Computed values

[rev-vdW-DF2] orthorhombic NbCrSe4 (space group Pmn2_1), nanosheet, 1-layer slab: net spin moment = 0.4 μB/atom
[MACE-MPA-0 (machine-learned potential)] rock-salt hafnium(III) nitride, Bi substituting for Hf, 1-in-16 replacement: ΔE_sub = 7.9 eV
[HSE03] HfZrO4 (space group I41/a): calculated E_g^dir = 5.712 eV
[GGA-PBEsol] trigonal Sn3SeTe2 (space group P-3m1), As substituting for Se, 1-in-4 replacement: ΔE_sub = 0.8 eV
[GGA-PBE] orthorhombic VHfSi4 (space group Amm2): enthalpy of formation = -0.4 eV/atom
[SevenNet-l3i5 (machine-learned potential)] rhombohedral Al2GaScO6 (space group R3), neutral O vacancy (site 2 of 2), 40-atom supercell, referenced to the pure elements: formation energy = 6.0 eV
[r2SCAN meta-GGA] trigonal tin(IV) oxide (space group P3_121), (0001) slab, film 10.4 angstroms in thickness: E_vac − E_VBM = 7.7 eV [experiment: SnO2 (P42/mnm): ionisation energy 8.6 eV]
[PET-OMat-S (machine-learned potential)] monoclinic Zn4Be2S3Se3 (space group Cm): Hill-averaged shear modulus G_H = 35.64 GPa, Young's modulus (Voigt–Reuss–Hill average) = 90.83 GPa, Voigt-Reuss-Hill Poisson ratio ν_VRH = 0.274, isotropic aggregate V_P = 5.166 km s⁻¹, transverse sound velocity v_t of the polycrystalline aggregate = 2.881 km s⁻¹, Θ_D (elastic) = 353.4 K
[MS2] Zr3S4Se2, neutral Se vacancy in a sheet, supercell size: 27 atoms (remark: doubtful): net spin magnetisation per cell = 0.463 μB, maximum spin magnetic moment on a single atom = 0.042 μB
[SCAN] KBi2 (space group Fd-3m), neutral Bi vacancy, 24-atom cell, Bi-rich (remark: doubtful: it includes the strain energy of another functional's geometry): formation energy = 1.0 eV
[GGA-PBEsol] tetragonal NiFe2 (space group I4/mmm), (110) slab, film 6.9 angstroms in thickness: calculated energy band gap = 0.0 eV
[GGA-PBE] WC-type VN (space group P-6m2), (11-20) surface, 5.5 Å film: nearest-neighbor distance averaged over all atoms = 1.960 Å, film thickness t from the outermost nuclear positions = 3.902 Å, minimum interatomic distance = 1.901 Å
[GFN1-xTB (tight binding)] trigonal B3N2P (space group P3m1): incompressibility = 267 GPa
[DFT-LDA] orthorhombic TiZr3Se8 (space group Pmm2), nanosheet, 1-layer slab (remark: doubtful): electron affinity (EA) = 5.4 eV
[r2SCAN meta-GGA] trigonal Zr2HfCN2 (space group P3m1): lattice constant a = 3.258 Å, unit-cell edge length c = 7.974 Å
[r2SCAN meta-GGA] monoclinic Mg4CdS5 (space group Cm), neutral Mg vacancy (site 2 of 4), supercell size: 30 atoms: average nearest-neighbor outward relaxation at the defect site = 0.093 Å, largest atomic shift in the host crystal = 0.110 Å
[GGA-PBEsol] orthorhombic Ga5BAs6 (space group Pmm2), neutral As vacancy (site 1 of 4), 24-atom supercell, referenced to the pure elements: formation energy = 3.3 eV
[HSE06 hybrid DFT] stishovite (SiO2) (space group P42/mnm), (110) surface, 15.0 Å film: calculated E_g^dir = 5.556 eV [experiment: bulk SiO2 (P42/mnm): optical gap 8.75 eV (single crystal, 290 K, optical absorption threshold)]
[GGA-PBE] tetragonal Ni2BaP2 (space group I4/mmm), (100) slab, film 4.0 angstroms in thickness: E_surf = 0.7 J/m^2
[GGA-PBE] monoclinic Zn4MgSSe4 (space group Cm), Te substituting for Se (site 3 of 4), 1-in-12 replacement: lattice constant a = 7.043 Å, lattice constant b = 4.066 Å, unit-cell edge length c = 16.86 Å, mean dopant–neighbour distance over the 4 closest atoms = 2.684 Å, volume change per atom = 1.653 %
[r2SCAN meta-GGA] tetragonal TaSTe (space group I-4m2), (001) slab, film 5.2 angstroms in thickness (remark: doubtful: it includes the strain energy of another functional's geometry): E_surf = 0.3 J/m^2
[GGA-PBEsol] hexagonal Al3Rh (space group P-6m2), (11-20) slab, film 4.4 angstroms in thickness: E_surf = 1.6 J/m^2
[HSE06@PBE] rhombohedral Al2PAs (space group R3m), (11-20) slab, film 9.9 angstroms in thickness: E_vac − E_VBM = 5.9 eV
[r²SCAN+D3(BJ)] monoclinic Ga4In2Se3S3 (space group Cm): lattice constant a = 19.55 Å, lattice constant b = 3.743 Å, unit-cell edge length c = 8.335 Å, ∠(a, c) of the conventional cell = 104.7 °